At the PBEsol level, Cs2CdSe2O6 [R-3m] shows an E_f of -1.3 eV/atom.
According to PBEsol, Y5Ni2Bi [I4/mcm] (under biaxial strain of -2.4% in the (001) plane) has a strain energy E_s of 4.456 meV atom⁻¹ and an average in-plane normal stress (+ tensile, − compressive) of -1.118 GPa.
According to PET-MAD-S 1.6 (machine-learned potential), Mg3BiH3 [Pm-3m] has a B_0 of 40 GPa.
At the PET-MAD-S 1.6 (machine-learned potential) level, GaAl3As4 [Amm2] (-1.2% biaxial strain in the (100) plane) shows a mean atomic volume of 23 Å3/atom.
According to LDA (VWN), Co2PtCu4 [R3m] (under biaxial strain of -3.6% in the (0001) plane) has a net magnetic moment μ of 0.4 μB/atom.
At the HSE06@PBE level, In3GaP2As2 [Cm] shows a calculated energy band gap of 0.8 eV.
According to MACE-MPA-0 (machine-learned potential), Sr2NbSnO6 [P4/mmm] has a mean atomic volume of 14 Å3/atom.
At the PBE+D3(BJ) level, W2S3Se [P-3m1] (under biaxial strain of -1.2% in the (0001) plane) shows a strain energy E_s of 4.715 meV atom⁻¹ and an average in-plane normal stress (+ tensile, − compressive) of -3.572 GPa.
At the PBE level, Sn3Ge3As8 [R3] (-2% uniaxial strain along [0001]) shows an average Poisson strain of 0.548 %.
According to LDA, Sc4In2GaAlN8 [Cm] (+4.5% uniaxial deformation along [010], cell otherwise fixed) has a hole eff. mass (directional harmonic avg.) of 0.566 mₑ.
At the r2SCAN level, a free-standing 2D crystal of chromium oxide bromide (CrOBr) (strained +1.5% along both in-plane axes) shows an electron affinity of 4.8 eV.
At the PBEsol level, MnVCS [P3m1] (under biaxial strain of +2.4% in the (0001) plane) shows a calculated energy band gap of 0.0 eV.
According to PBE, Zn4GeSiO8 [I-4] (+1.5% uniaxial strain along [100]) has a calculated minimum direct band gap of 2.481 eV.
According to PBEsol, Al5As4Sb [R3m] ([0001] axis strained uniaxially by +1.6%) has a calculated minimum direct band gap of 0.590 eV.
According to rev-vdW-DF2, Ge2SbInO5 [P3m1] has a mean atomic volume of 16 Å3/atom.
According to PBE, hcp copper has a DOS near E_F (about ±0.2 eV) of 0.330 states/eV per atom and a ⟨v_F⟩ of 9.741 10⁵ m/s.
According to PET-OMAD-S (machine-learned potential), CaGaN [P4/nmm] (under biaxial strain of -0.8% in the (001) plane) has a mean atomic volume of 15 Å3/atom. As measured, unstrained CaGaN (P4/nmm) has a volume of 16.05 Å³/atom (diffraction).
At the PBEsol level, BaAl2HfO6 [I-42m] shows a calculated minimum direct band gap of 3.395 eV.
According to PBE, MnFe2Co9 [P4/mmm] has a net magnetic moment μ of 1.8 μB/atom.
According to HSE06, a free-standing 2D crystal of Bi2SSeTe has a calculated energy band gap of 1.8 eV.
At the PBEsol level, Zn4SnSiO8 [F-43m] (+3.6% shear, axes [110] and [001]) (remark: doubtful) shows a hole eff. mass (directional harmonic avg.) of 2.359 mₑ.
At the SevenNet-l3i5 (machine-learned potential) level, YGaSi [P-62m] (remark: without LO-TO splitting) shows a highest optical phonon frequency at Γ of 245 cm^-1.
According to MACE-MPA-0 (machine-learned potential), Ga4Al4Sb3As5 [Pm] has a G_Hill of 29.51 GPa and an E_VRH of 76.00 GPa.
According to PET-OMAD-S+D3(BJ) (machine-learned potential), MoW3S6Se2 [Cm] (remark: without LO-TO splitting) has a highest optical phonon frequency at Γ of 440 cm^-1.